Computed values

- ordered Lu<sub>2</sub>Si<sub>0.5</sub>Ge<sub>1.5</sub>O<sub>7</sub> in R-3m: MACE-MPA-0 (machine-learned potential) mean atomic volume 10.7 A^3/atom
- Ta2CoRu5 in I4/mmm, at 6 GPa: PBEsol mean atomic volume 13.6 A^3/atom
- ZrPtNi<sub>4</sub> in F-43m, under 5 GPa pressure: PBEsol mean atomic volume 12.2 A^3/atom
- TaW<sub>2</sub>MoAs<sub>4</sub> in Amm2: PET-MAD-S 1.6 (machine-learned potential) mean atomic volume 16.5 A^3/atom
- TaNbZn in P4/nmm: r2SCAN mean atomic volume 17.0 A^3/atom
- FrLi<sub>3</sub>S<sub>2</sub> in P-3m1, (10-10) biaxial strain, ε = -2%: r2SCAN mean atomic volume 33.0 A^3/atom
- Ta<sub>2</sub>WTi in Fm-3m: rSCAN mean atomic volume 17.0 A^3/atom
- 1T-NbTe<sub>2</sub> in P-3m1: BEEF-vdW mean atomic volume 28.2 A^3/atom [expt.: NbTe2 (C2/m): volume 26.20 Å³/atom (diffraction)]
- MgSn2 in R-3m: PBEsol mean atomic volume 27.0 A^3/atom
- monoclinic LuNbS4 in C2/c, no. 15: r2SCAN mean atomic volume 21.0 A^3/atom
- Rb2CaI3Cl in Immm: LDA mean atomic volume 39.3 A^3/atom
- Sc2HfCo3 in P4/mmm: r2SCAN mean atomic volume 15.6 A^3/atom
- SrLaAg<sub>2</sub>Pb<sub>2</sub> in P-3m1: optPBE-vdW mean atomic volume 29.2 A^3/atom
- LiAuH<sub>2</sub> in R-3m: mBEEF mean atomic volume 10.6 A^3/atom
- ordered W<sub>0.25</sub>Mo<sub>0.75</sub>N in Pmm2: MACE-MPA-0 (machine-learned potential) mean atomic volume 9.9 A^3/atom
- ordered In<sub>1.5</sub>Ga<sub>0.5</sub>NSb in C2/m: HSE06 mean atomic volume 20.2 A^3/atom
- LiAu in P4/nmm, superlattice with 2/2 periodicity: AM05 mean atomic volume 15.6 A^3/atom
- ordered Sn<sub>0.25</sub>Si<sub>0.75</sub> in R3m: r2SCAN mean atomic volume 23.5 A^3/atom
- Fe4Co5 in I4/mmm: r2SCAN (remark: doubtful: it relaxed to a cell whose proportions differ from the given one's by over 8%) mean atomic volume 11.4 A^3/atom
- PoSe2 in P-1: HSE06+D3(BJ) mean atomic volume 27.0 A^3/atom
- MgCdPbZnSe<sub>4</sub> in I-4: PBEsol mean atomic volume 28.2 A^3/atom
- BaCaOSe in P63mc: SevenNet-0 (machine-learned potential) mean atomic volume 28.2 A^3/atom
- CeFeGe<sub>3</sub> in I4mm, +1% [001] uniaxial strain: LDA mean atomic volume 17.3 A^3/atom
- YZrIn4 in F-43m: PET-MAD-S 1.6 (machine-learned potential) mean atomic volume 23.5 A^3/atom
- AgBiW<sub>2</sub>O<sub>8</sub> in P-1: HSEsol mean atomic volume 13.3 A^3/atom
- ordered RhGa<sub>0.25</sub>Al<sub>0.75</sub> in P4/mmm: MS1 mean atomic volume 13.2 A^3/atom
- cubic double perovskite Sr<sub>2</sub>MnTeO<sub>6</sub>: r2SCAN (remark: not the ground state) mean atomic volume 13.0 A^3/atom
- Rb<sub>2</sub>PdH<sub>2</sub> in I4/mmm: sX-LDA mean atomic volume 21.9 A^3/atom
- LuTe in P4/nmm: OFR2 mean atomic volume 26.2 A^3/atom [expt.: LuTe (Fm-3m): volume 26.48 Å³/atom (diffraction)]
- Rb3K2AgBiSb in R3m: r2SCAN mean atomic volume 40.3 A^3/atom
- TaNb<sub>2</sub>VN<sub>4</sub> in Pmm2: PBEsol mean atomic volume 10.1 A^3/atom
- PdAl in P2<sub>1</sub>3: LDA mean atomic volume 13.9 A^3/atom